{"compound": "Pt2ZrMg3", "space_group": "Pmc21", "method": "HSE06", "density of electronic states g(E) within roughly 0.4 eV on either side of the Fermi level [states/eV per atom]": 0.419}
{"compound": "SnTi2S2SeTe3", "space_group": "P1", "method": "SCAN", "remark": "doubtful: it includes the strain energy of another functional's geometry", "ΔE_mix vs. R3 Ti3S2SeTe3 and R3 Sn3S2SeTe3 [meV/atom]": 31.19}
{"compound": "AgP2VS6", "system": "Zn substituting for P in a sheet, 1 in 4", "method": "HSE06", "remark": "not the ground state", "calculated widest gap in the density of states around EF [eV]": 0.710, "calculated electronic gap between occupied and empty levels [eV]": 0.710, "net spin magnetisation per cell [μB]": 3, "highest spin moment of any atom [μB]": 1.837}
{"compound": "In6GaAs7", "space_group": "Cm", "system": "Sn substituting for In (site 6 of 6), 1 in 18", "method": "rMS-RPBEl", "remark": "doubtful: it includes the strain energy of another functional's geometry", "energy of substitution [eV]": 0.6}
{"compound": "Ga5Al3As4Sb4", "space_group": "Cm", "system": "neutral As vacancy (site 2 of 4), 32-atom cell, from the pure elements", "method": "HSE06", "remark": "doubtful: it includes the strain energy of another functional's geometry", "formation energy E_f [eV]": 3.6}
{"compound": "BiMgO3", "space_group": "R-3", "system": "neutral interstitial H, 70-atom simulation cell, with respect to the elemental phases", "method": "HSE06", "remark": "doubtful: it includes the strain energy of another functional's geometry", "formation energy E_f [eV]": -0.7}
{"compound": "AlZn", "space_group": "P4/nmm", "system": "neutral Zn vacancy, 32-atom supercell, Zn-rich conditions", "method": "HSE06", "remark": "doubtful: it includes the strain energy of another functional's geometry", "formation energy E_f [eV]": 0.5}
{"compound": "β-InSe", "space_group": "P63/mmc", "system": "Rh substituting for Se, 1 in 16", "method": "r2SCAN", "remark": "doubtful: the moment doesn't fit the electron count, so bands are partly filled on this k-mesh", "calculated widest gap in the density of states around EF [eV]": 0.737, "calculated electronic gap between occupied and empty levels [eV]": 0.000, "lab value": "InSe (P63/mmc): band gap = 1.34 eV (as the energy of the lowest free exciton, at 17 K, by optical absorption, on a single crystal)"}
{"compound": "Ni3Ca2O8", "space_group": "C2/m", "system": "(110) surface, thickness t = 10.0 Å", "method": "PBEsol", "ionization potential [eV]": 5.2}
{"compound": "copper germanium telluride", "space_group": "Imm2", "system": "(010) surface, thickness t = 6.3 Å", "method": "HSE12s", "remark": "doubtful: it includes the strain energy of another functional's geometry", "E_surf [J/m2]": 0.3}
{"compound": "3R-Lu2CCl2", "method": "rev-vdW-DF2", "volume [A^3/atom]": 20}
{"compound": "GaPdMg", "space_group": "I4mm", "system": "(100) surface, thickness t = 4.9 Å", "method": "r2SCAN", "calculated VBM–CBM gap [eV]": 0.0}
{"compound": "GeBiSbTe4", "space_group": "P2", "method": "HSE06", "calculated widest gap in the density of states around EF [eV]": 0.201, "calculated electronic gap between occupied and empty levels [eV]": 0.201, "lab value": "GeBiSbTe4 (trigonal, R-3m): band gap = 0.2 eV"}
{"compound": "palladium", "space_group": "Fm-3m", "system": "substitutional Ag impurity, 1 in every 27 substituted", "method": "r2SCAN", "cell length a [angstrom]": 3.918, "average distance from the impurity site to the 12 nearest atoms [angstrom]": 2.776, "relative change in mean atomic volume [%]": 0.501}
{"compound": "PdMnYSi2", "space_group": "I-4m2", "system": "(100) surface, thickness t = 8.0 Å", "method": "r2SCAN", "net spin moment [μB per atom]": 0.8}
{"compound": "CuGdS2", "space_group": "P21/c", "system": "(100) surface, thickness t = 12.5 Å", "method": "PBEsol", "electron affinity χ [eV]": 3.7}